Simulation summary

At the PBEsol level, SrAl2PbO6 (P4/mmm) (at 4 GPa) shows a mean atomic volume of 10.5 Å³/atom.

According to PBE, Sc3PSe7 (R3m) (at 4 GPa) has a mean atomic volume of 23.8 Å³/atom.

According to PET-OMat-S (machine-learned potential), CoNiAl2 (Pm) (+1.6% biaxial strain in the (001) plane) has a mean atomic volume of 12.7 Å³/atom.

According to rev-vdW-DF2, PbCdS2 (Amm2) has a mean atomic volume of 23.9 Å³/atom.

At the PET-OMat-S (machine-learned potential) level, Ge3Sn3N8 (R-3m) shows a mean atomic volume of 11.9 Å³/atom.

According to PET-OMat-S (machine-learned potential), LuOF (lutetium oxyfluoride) (R-3m) has a mean atomic volume of 12.4 Å³/atom.

According to PET-OMAD-S (machine-learned potential), HfScTi2Si4 (Pm) has a mean atomic volume of 15.8 Å³/atom.

At the GFN1-xTB (tight binding) level, VN (vanadium nitride) (F-43m) shows a mean atomic volume of 9.5 Å³/atom. When VN (Fm-3m) is measured, the volume is 8.77 Å³/atom (diffraction).

At the PBEsol level, AgCuCoSn (F-43m) (at 10 GPa) shows a mean atomic volume of 13.8 Å³/atom.

At the rigid-ion Morse (force field) level, MgZn4O5 (P63mc) shows a mean atomic volume of 11.7 Å³/atom.

At the LAK level, Ag3CdNiSe4 (P-43m) (spins ferromagnetic) shows a mean atomic volume of 26.4 Å³/atom.

At the PBE level, SnGeSi6 (R3m) shows a mean atomic volume of 22.5 Å³/atom.

At the PBE level, CsRbZrBr3I3 (C2) shows a mean atomic volume of 41.9 Å³/atom.

According to PBEsol, FeNi2Cu (R3m) has a mean atomic volume of 10.8 Å³/atom.

At the PBE+D3(BJ) level, Rb3HI2 (P4/mmm) shows a mean atomic volume of 47.3 Å³/atom.

According to MACE-MPA-0 (machine-learned potential), AlAs (aluminum arsenide) has a mean atomic volume of 23.4 Å³/atom. When it is measured, the volume is 22.67 Å³/atom (diffraction).

At the PBEsol level, ZrNbRu2Si2 (Pm) (-1% biaxial strain in the (010) plane) shows a mean atomic volume of 14.9 Å³/atom.

At the PBE level, NbZrSi2O8 (I-4) shows a mean atomic volume of 9.8 Å³/atom.

At the PBE+D3(BJ) level, Ga2AsSb (P3m1) (+3% biaxial strain in the (0001) plane) shows a mean atomic volume of 27.1 Å³/atom.

At the WC level, Al4P3Sb (Cm) shows a mean atomic volume of 22.7 Å³/atom.

According to PBE, YF3 (yttrium fluoride) (Fm-3m) has a mean atomic volume of 10.8 Å³/atom. Measurements on YF3 (Pnma) find a volume of 11.95 Å³/atom (diffraction).

At the revPBE level, zinc-blende GaAs (F-43m) shows a mean atomic volume of 24.5 Å³/atom. As measured, it has a volume of 22.59 Å³/atom (diffraction).

At the rVV10 level, GaB2N3 (R32) shows a mean atomic volume of 11.1 Å³/atom.

According to PET-MAD-S 1.6 (machine-learned potential), Au6SnSb (Pmm2) has a mean atomic volume of 19.7 Å³/atom.

At the PBE level, NiCu2Zn (P4/mmm) (+1.6% uniaxial strain along [110]) shows a mean atomic volume of 12.1 Å³/atom. In the lab, unstrained NiCu2Zn (P4/mmm) shows a volume of 12.01 Å³/atom (diffraction).

At the optB88-vdW level, NaLiAl2S4 (C2221) shows a mean atomic volume of 22.2 Å³/atom.

At the r2SCAN+rVV10 level, LaPt3Ga2 (P6/mmm) (+1% biaxial strain in the (0001) plane) shows a mean atomic volume of 18.4 Å³/atom.

According to PBE+D3(BJ), Ga3AlP2As2 (Cm) (+1.5% uniaxial strain along [001]) has a mean atomic volume of 22.0 Å³/atom.

At the MACE-MPA-0 (machine-learned potential) level, Ca3Ag3PAs2 (P-6) (+1.2% biaxial strain in the (0001) plane) shows a mean atomic volume of 21.7 Å³/atom.

At the MACE-MPA-0+D3(BJ) (machine-learned potential) level, GaAl2N3 (P3m1) shows a mean atomic volume of 10.8 Å³/atom.

At the PBEsol level, BiPO4 (bismuth phosphate) (Cmcm) shows a mean atomic volume of 13.3 Å³/atom. As measured, BiPO4 (P21/m) has a volume of 13.44 Å³/atom (diffraction).

According to PBE, La2Au4AgPb (R-3m) (-2% biaxial strain in the (10-10) plane) has a mean atomic volume of 23.9 Å³/atom.